DFT results

| crystal | space group | system | observed | theory | remark | result |
|---|---|---|---|---|---|---|
| Br3 Ca3 Sb1 | Pm-3m, cubic | - | - | GGA-PBEsol | - | average high-frequency dielectric constant 5.337; n_∞ (orientational average) 2.310; refractive index difference n_e − n_o 0.000 |
| Cu4 Sb2 Sr1 | R-3m, rhombohedral | - | - | PET-OMat-S (machine-learned potential) | - | frequency of the lowest Γ-point optical mode (negative values denote imaginary frequencies) 28.26 cm^-1 |
| Li3 O4 Ta1 | C2/m, monoclinic | (001) biaxial strain, ε = +1% | unstrained Li3 O4 Ta1 (alloy, Fm-3m): band gap 4.65 eV | DSH | - | theoretical band gap E_g 5.64 eV |
| Ca2ZnWO6 | I4/m | - | - | HISS+SOC | doubtful | electron band mass 2.13 m_0 |
| Al1 Ca1 Ga2 | Cmcm, orthorhombic | - | - | GGA-PBEsol | - | frequency of the lowest Γ-point optical mode (negative values denote imaginary frequencies) 78.54 cm^-1 |
| GaAlTeS | P3m1 | - | - | PBEsol on HSE06 bands+SOC | - | isotropically averaged electron mobility μ_e at 300 K 45.09 cm²/Vs; 300 K electron mobility parallel to the basal plane 50.17 cm²/Vs; electron mobility (∥ c, 300 K) 34.92 cm²/Vs; electron mobility μ_n (avg. in strained plane, T = 300 K) 50.17 cm²/Vs; μ_e at 300 K (⊥ strained plane) 34.92 cm²/Vs; directionally averaged hole mobility at 300 K 185.5 cm²/Vs |
| B2 Ca1 Ga2 O7 | R32, rhombohedral | - | - | HSE06+BSE | - | E_b^exc of the direct-exciton ground state 1.359 eV; lowest dipole-allowed exciton energy 4.433 eV; index of refraction n at a wavelength of 589 nm accounting for electron-hole attraction 1.697 |
| Co4 Ir5 Rh1 | Amm2, orthorhombic | - | - | HSE | doubtful: the cell isn't fully relaxed | magnetic moment per atom 1.03 μ_B/atom |
| P3 Y2 Zr1 | I4/mmm, tetragonal | (001) biaxial strain, ε = -0.5% | - | r²SCAN | - | N(E) within ~0.2 eV of E_F 0.250 states/eV per atom; energy difference ΔE with respect to the unstrained lattice 0.915 meV/atom; average in-plane stress (σ_xx + σ_yy)/2 (tensile > 0) -1.398 GPa |
| SbO2At | Cmcm | -1% biaxial strain in the (001) plane | - | r²SCAN+D3(BJ) | - | largest Sb–ligand distance in the first coordination shell 2.118 Å; strain perpendicular to the (001) plane 0.490 % |
| As1 Cl1 Se1 | P3m1, trigonal | - | - | r²SCAN+D3(BJ) | - | enthalpy of formation -0.43 eV/atom |
| ordered Mg0.375Cd0.125Zn0.5Te | P3m1, trigonal | - | - | PET-OMAD-S (machine-learned potential) | - | frequency of the lowest Γ-point optical mode (negative values denote imaginary frequencies) 16.50 cm^-1; average κ_L at 300 K 4.893 W/mK; lattice thermal conductivity perpendicular to the c axis at 300 K 5.666 W/mK; lattice thermal conductivity κ_L along c at 300 K 3.349 W/mK; orientation-averaged phonon thermal conductivity at 300 K for isotopically pure material 5.009 W/mK |
| Ca1 Si2 Y1 | Amm2, orthorhombic | - | - | HSE | - | theoretical band gap E_g 0.00 eV |
| Ag1 La1 Mg1 Si2 | I-4m2, tetragonal | - | - | r²SCAN | - | phonon-limited basal-plane resistivity at 300 K 47.28 μΩ-cm; 300 K lattice-scattering resistivity along c 35.03 μΩ-cm; electron-phonon mass enhancement parameter λ 0.354; 300 K electron mean free path 6.396 nm |
| Ir1 Pt1 V1 W1 | Pmmm, orthorhombic | - | - | HSE12 | without LO-TO splitting | highest phonon wavenumber at q = 0 (without LO–TO splitting) 244 cm^-1 |
| PtCd3 | P4/mmm | on the lattice of PtAu3 | - | HSE | - | N(E) within ~0.2 eV of E_F 0.260 states/eV per atom |